Computed values

## (01-12) ZnSiF₆ surface [R-3, #148], against: GaN
band alignment (HSE06, as a correction to r2SCAN+rVV10) results
ΔE_c relative to GaN (HSE06): -0.07 eV
hole barrier height Φ_h from GaN (HSE06): 5.45 eV
lower of the HSE06 electron and hole injection barriers from GaN: -0.07 eV

## Sr8Pd23MoO32 [I-4m2]
r2SCAN results
mean atomic volume: 12.6 Å³ per atom

## (10-10) LaGaBi₂ surface [P6/mmm, #191]
r2SCAN+rVV10 results
electron work function: 3.73 eV

## Ta₂VC₂ [R-3m, #166]
r2SCAN results
formation energy: -0.62 eV/atom

## CuAsO₄ [C2/c, #15], V_O⁰, O-rich conditions
r2SCAN results
formation energy E_f: 1.24 eV

## Zn₂GeTe₄ [I-42m, #121]
HSE06+D3 results
mean atomic volume: 29.0 Å³ per atom

## FeCo₆Zn₃ [P2₁/m, #11]
r2SCAN results
mass density: 8.69 g/cm3
formation energy with respect to competing phases: 72 meV atom⁻¹
cohesive energy of the solid: 3.75 eV/atom
density of states at the Fermi level: 0.35 per eV per atom

## AgMg₂InTe₄ [I-42m, #121]
r2SCAN+rVV10 results
modulus of rigidity (G): 13 GPa
Young's modulus E: 35 GPa

## Pb₃Se₄ [R-3m, #166]
r2SCAN+rVV10 results
mean atomic volume: 28.1 Å³ per atom

## Bi₂O₂Se [I4/mmm, #139]
r2SCAN results
formation energy: -1.05 eV/atom
measured: formation enthalpy = -437.7 kJ/mol (298 K, temperature dependence of measured decomposition pressure)

## Ga₄SbP₃ [I-42m, #121]
HSE06 results
calculated electronic band gap: 1.63 eV

## (11-20) AlTa₁₁N₁₂ surface [R32, #155]
r2SCAN results
surface energy: 2.42 J/m²

## (100) V₉Te₈ surface [P1, #1]
r2SCAN results
remark: may be polar
surface energy: 0.29 J/m²

## Hf2V2C3 [C2/m]
r2SCAN results
mean atomic volume: 12.1 Å³ per atom

## SrRu4Sb12 [Im-3], (100) surface
r2SCAN results
surface energy: 0.85 J/m²

## wurtzite AlN [P63mc], interstitial He
r2SCAN results
binding energy of a single interstitial He atom: -2.14 eV
volume occupied by a single inserted He atom: 3.1 Å³
Δμ_tot of the cell upon incorporation of a single He atom: 0.00 Bohr magnetons